Computed values

When CsCu2F3 in Cmcm is calculated with revTPSS, the computed bandgap is 1.1 eV. We ran rVV10 on 1T-chromium ditelluride and found that its computed bandgap is 0.0 eV. When LaScO$_{3}$ (lanthanum scandate) in P3m1 is calculated with GW (G0W0 from PBE), the computed bandgap is 5.4 eV. When LaScO3 (Pnma) is measured, the band gap is 6.0 eV (onset of optical conductivity). We ran HSE06 on a 2D slab of TiZrTe$_{4}$ (isotropic in-plane strain of +2.4%) and found that its computed bandgap is 0.0 eV. We ran HSE06+D3(BJ) on antifluorite magnesium plumbide (P = 3 GPa) and found that its computed bandgap is 0.3 eV. We ran PBE on a 2D slab of MoSTe and found that its computed bandgap is 0.3 eV. We ran LDA on CsKCrF6 in F-43m and found that its computed bandgap is 0.0 eV. We ran PBE+D2 on Mo2SeTe3 in P3m1 and found that its computed bandgap is 0.4 eV. When a 2D slab of MoS$_{2}$ (molybdenum disulfide) (uniaxial strain of +3% parallel to the shortest primitive vector) is calculated with HSE06, the computed bandgap is 2.1 eV. When GeZrO$_{4}$ in P$\bar{4}$m2 is calculated with HSE06@PBE, the computed bandgap is 2.3 eV. When AuTeI in P21/c is calculated with PBE0@PBE, the computed bandgap is 1.9 eV. Experimentally, AuTeI (P21/c) has an optical gap of 0.9 eV (approximate value, spectral reflectance). When Pt$_{5}$SSe$_{6}$Te$_{3}$ in P3m1 ((0001)-plane biaxial strain: +0.5%) is calculated with r²SCAN+D3(BJ), the computed bandgap is 0.0 eV. When wurtzite AlN in P63mc (+1.5% biaxial strain in the (0001) plane, other dimensions held) is calculated with GW (G0W0 from PBE), the computed bandgap is 5.6 eV. Experimentally, unstrained AlN (wurtzite, P63mc) has a band gap of 6.2 eV (300 K, direct). When C$_{3}$Si$_{5}$ in P3m1 is calculated with r²SCAN+rVV10, the computed bandgap is 0.0 eV. When Al$_{4}$Cd in R$\bar{3}$m ([11$\bar{2}$0] axis strained uniaxially by +1%) is calculated with PBEsol, the computed bandgap is 0.0 eV. We ran PBEsol on TaBaO$_{3}$ in Pm$\bar{3}$m ((111)-plane biaxial strain: +1%) and found that its computed bandgap is 0.0 eV.